Simulation summary

When Mo$_{3}$Ir [Pm-3n] is calculated with HSE06, the density of states within about 0.4 eV of the Fermi energy is 0.829 states/eV per atom.
When rhombohedral TiAlO3 [R-3, No. 148] (+1% biaxial strain in the (0001) plane, other dimensions held) is calculated with r2SCAN, the net spin moment is 0.20 Bohr magnetons per atom.
When 1T-TiSe$_{2}$ (under uniaxial strain of +3.6% in the [11-20] direction, other dimensions fixed) is calculated with r2SCAN, the calculated electronic band gap is 0.00 eV. Measurements on unstrained TiSe2 (P-3m1) find a band gap of 0.07 eV.
When LaLu$_{5}$Bi$_{2}$O$_{6}$ [Cm] is calculated with MACE-MPA-0 (machine-learned potential) (remark: doubtful: it relaxed to a cell whose proportions differ from the given one's by over 8%), the Hill shear modulus is 30.97 GPa, the E$_{Hill}$ is 83.26 GPa, the highest Gamma-point phonon wavenumber of the calculated cell is 485.0 cm^-1, the alloy formation enthalpy from the C2/m parent compounds La$_{3}$BiO$_{3}$ and Lu$_{3}$BiO$_{3}$ is 16.20 meV atom⁻¹, the Poisson's ratio (Voigt–Reuss–Hill average) is 0.344 and the polycrystalline longitudinal sound velocity is 3.668 km s⁻¹.
We ran r2SCAN+D3(BJ) on InTe [R3m] (under biaxial strain of -1.5% in the (0001) plane) and found that its lattice parameter a is 4.253 angstrom, its unit-cell parameter c is 27.03 angstrom, its theoretical density is 5.704 g cm⁻³, its nearest-neighbor distance averaged over all atoms is 2.805 angstrom, its shortest Te–neighbor distance in the first coordination shell is 2.832 angstrom and its longest Te bond length in the first coordination shell is 2.833 angstrom. Experiment gives unstrained InTe (tetragonal, I4/mcm) a density of 6.29 g/cm³.
When YTi$_{2}$N$_{3}$ [P-3m1] is calculated with HSE06 (remark: without LO-TO splitting), the maximum zone-center phonon frequency (no LO-TO splitting) is 583 cm^-1.
When Au$_{7}$Ga [Fm-3m] is calculated with OFR2 (remark: doubtful: it includes the strain energy of another functional's geometry), the formation energy is -0.02 eV/atom.
When Cd$_{3}$Al$_{3}$Sb$_{2}$AsSe$_{3}$ [Cm] is calculated with PET-MAD-S 1.6 (machine-learned potential), the Hill shear modulus is 23.60 GPa, the E$_{Hill}$ is 61.46 GPa, the highest Gamma-point phonon wavenumber of the calculated cell is 337.6 cm^-1, the alloy formation enthalpy from the R3m parent compounds CdAlAsSe and CdAlSbSe is 1.223 meV atom⁻¹, the Poisson's ratio (Voigt–Reuss–Hill average) is 0.302 and the polycrystalline longitudinal sound velocity is 4.145 km s⁻¹.
When 6H-SiC (under biaxial strain of +2% in the (11-20) plane) is calculated with r2SCAN, the lowest zone-center optical phonon frequency (negative if imaginary) is 144.3 cm^-1, the relative permittivity ε$_{r}$ (electronic contribution, averaged over directions) is 6.714 and the directionally averaged long-wavelength refractive index is 2.591. Experimentally, unstrained SiC (6H, P63mc) has an electronic permittivity of 6.52 and a refractive index of 2.7.
When GaAl$_{6}$P$_{4}$As$_{3}$ [R3m] (under biaxial strain of -1% in the (11-20) plane) is calculated with r2SCAN, the lowest zone-center optical phonon frequency (negative if imaginary) is 47.20 cm^-1.
We ran HSE06 on Al$_{2}$S$_{2}$Se [I4$_{1}$md] and found that its hole effective mass (harmonic mean over directions) is 1.849 m₀, its Hill shear modulus is 21.37 GPa, its E$_{Hill}$ is 52.18 GPa, its c$_{11}$ is 75.49 GPa, its c$_{12}$ is 10.48 GPa and its c$_{13}$ is 14.11 GPa.
When Hf$_{3}$TiP$_{4}$ [P3m1] is calculated with MACE-MPA-0 (machine-learned potential), the Hill shear modulus is 83.28 GPa, the E$_{Hill}$ is 205.2 GPa, the c$_{11}$ is 195.6 GPa, the c$_{12}$ is 63.35 GPa, the c$_{13}$ is 103.1 GPa and the c$_{33}$ is 239.4 GPa.
When MgScNS [P4/mmm] is calculated with WC, the electron effective mass is 0.35 m₀.
We ran PBEsol+SOC on CaLaPt$_{2}$Zn$_{2}$ [P-3m1] (remark: doubtful) and found that its density of states within about 0.2 eV of the Fermi energy is 0.518 states/eV per atom.
When SnCd$_{2}$Te$_{3}$ [Pmn2$_{1}$] is calculated with PBEsol, the formation energy is -0.25 eV/atom.
When CsTaO$_{3}$ [Cmmm] is calculated with r2SCAN (remark: doubtful), the hole effective mass (harmonic mean over directions) is 1.935 m₀.
When CaCr$_{2}$As$_{2}$ [P-3m1] is calculated with HSE06 (remark: not the ground state), the calculated electronic band gap is 0.00 eV.
When ScAgZnAl [F-43m] (+1% biaxial strain in the (001) plane) is calculated with OFR2, the ⟨v$_{F}$⟩ is 8.036 10⁵ m/s, the strain energy E$_{s}$ is 0.671 meV atom⁻¹ and the mean in-plane stress σ$_{∥}$ (positive = tensile) is 0.674 GPa.
When Zr$_{5}$W [C2/m] is calculated with r2SCAN, the lowest zone-center optical phonon frequency (negative if imaginary) is -40.96 cm^-1.
We ran PET-OMat-S (machine-learned potential) on Mg$_{2}$Zn$_{5}$STe$_{6}$ [R3m] and found that its formation energy is -0.59 eV/atom.
When HgSb$_{2}$Te$_{2}$Cl$_{2}$ [C2/m] is calculated with PBEsol, the Debye temperature from elastic constants is 117.5 K.
When CdHg$_{3}$Se$_{2}$Te$_{2}$ [Cmm2] is calculated with PBEsol, the formation energy is -0.23 eV/atom.
When half-Heusler TiIrSb (at 2 GPa) is calculated with HISS, the calculated electronic band gap is 2.05 eV. In the lab, TiIrSb (F-43m) at ambient pressure shows an optical gap of 2.4 eV (diffuse reflectance).
We ran PBEsol on SrMgS$_{2}$O$_{8}$ [R-3] and found that its Hill shear modulus is 37.66 GPa, its E$_{Hill}$ is 93.46 GPa, its c$_{11}$ is 125.2 GPa, its c$_{12}$ is 39.61 GPa and its c$_{13}$ is 37.15 GPa.